BaNiCu2(11-20) surface (space group No. 160), 6.3 Å thick film / HSE06 hybrid DFT / calculated bandgap: 0.00 eV
In3Ga2PSb4(11-20) surface (space group No. 160), 6.6 Å thick film / HSE06 hybrid DFT / calculated bandgap: 0.75 eV
Y2ZrAs3 (space group No. 139) / HSE06 hybrid DFT / calculated bandgap: 0.00 eV
PdAu2Sn6, (100)-oriented slab, thickness: approx. 10 Å, indexing: ordered cell, substitution: Ge for outermost Sn / HSE06 hybrid DFT / calculated bandgap: 0.00 eV
Zr3Au(110) surface (space group No. 123), 9.0 Å thick film / HISS+SOC / calculated bandgap: 0.00 eV [experiment: bulk Zr3Au (Pm-3n): band gap 0 eV (a metal, no gap)]
PbHgS2 (space group No. 156) / r2SCAN meta-GGA / calculated bandgap: 0.97 eV
Sc2FePt(110) surface (space group No. 123), 9.0 Å thick film / HSE06 hybrid DFT / calculated bandgap: 0.00 eV
KCdBiCl6 (space group P312), (11-20) surface, 3.5 Å film / HSE12s / calculated bandgap: 3.91 eV